When RhSn4 (P3121) at ambient pressure is measured, a = 6.774, c = 8.614 Å (single crystal, single-crystal X-ray diffraction). Within r²SCAN, RhSn4 (space group P3121, trigonal) (under an applied pressure of 0.5 GPa) is found to have a lattice constant a of 6.819 Å, a lattice constant c of 8.639 Å, a density of 8.272 g/cm³, a mean distance to the nearest neighbour of 2.759 Å, a shortest distance from Rh to its first shell of neighbours of 2.726 Å and a longest distance from Rh to its first shell of neighbours of 2.849 Å.

Within r²SCAN, Pd3Pt2Ni3 (space group R3m) (at 4 GPa) is found to have a density of states within about 0.2 eV of the Fermi level of 0.604 states/eV per atom, a spin polarisation near the Fermi level of -32.54 % and a largest spin moment on one atom of 1.063 μB.